Cd₃K₃Na₃PbS₁₂Sn₂ in C2; r²SCAN; volume: 27.0 A^3/atom
AsB₂P in P4̄m2; PBEsol; volume: 12.6 A^3/atom
Cu2CdSiS4 in Pmn21; r²SCAN; volume: 19.1 A^3/atom [lab value: volume = 19.24 Å³/atom (diffraction)]
BeMn₅Te₆ in Cm; r²SCAN (remark: not the ground state); volume: 30.5 A^3/atom
CaPt3Al2 in P6/mmm; HSEsol; volume: 17.3 A^3/atom
BeCd2SeTe2 in Imm2; r²SCAN; volume: 28.5 A^3/atom
AuPt₃ in Pmmm; EAM (force field); volume: 16.2 A^3/atom
MoTi₃V₂ in Cmmm; PBEsol (remark: not the ground state; doubtful); volume: 14.9 A^3/atom
La₈Pt₂S₃Se₂Te in C2/m; r²SCAN; volume: 28.2 A^3/atom
AuAg4Zn4 in I4/mmm; PBEsol; volume: 15.4 A^3/atom
Fe₆Ge₂Si in P6̄2m; SCAN; volume: 12.0 A^3/atom
Ag₂Br₂SSr₂Te in Imma; PET-OMAD-S (machine-learned potential); volume: 25.4 A^3/atom
In₃Ru in P4₂/mnm; PET-OMat-S (machine-learned potential); volume: 23.1 A^3/atom
PdRu6 in C2/m; HSE06; volume: 13.5 A^3/atom
Fr4HfTe4 in Fmm2; HSE06; volume: 54.2 A^3/atom
Heusler InMgNi₂ in Fm3̄m; r²SCAN; volume: 14.3 A^3/atom
K2PtIBr3 in Amm2; MACE-MPA-0+D3(BJ) (machine-learned potential); volume: 35.5 A^3/atom
Ru2BiPb3 in C2/m; r²SCAN; volume: 25.5 A^3/atom
SSe₅Zr₃ in P31m; PET-MAD-S 1.6+D3(BJ) (machine-learned potential); volume: 25.0 A^3/atom
ScZn₂Zr in Cmcm; PBEsol; volume: 17.9 A^3/atom
CN in Pnnm; r²SCAN; volume: 6.2 A^3/atom
CaIn₆Pd in P4/mmm; r²SCAN; volume: 25.4 A^3/atom
CuTiZr in P4/nmm; PBEsol; volume: 16.8 A^3/atom
Al₂Ca₆GaIr₆ in Immm; PET-OMat-S (machine-learned potential); volume: 20.8 A^3/atom